Calculated properties

PBE+D3 predicts that Mg2Hg2ZnTe5 in Cm has an electron band mass of 0.07 m0.

PBEsol predicts that Sc2Ga2SiO8 in No. 12 has an electron band mass of 0.57 m0.

PBEsol gives Cs3Rb3Cl3I2Br in No. 35 an electron band mass of 0.31 m0.

r2SCAN+rVV10 predicts that 3R-molybdenum diselenide has an electron band mass of 0.62 m0. In experiments on MoSe2 (1H monolayer, P63/mmc), the electron mass is 0.8 m_e (monolayer, temperature dependence of Shubnikov-de Haas oscillation amplitude).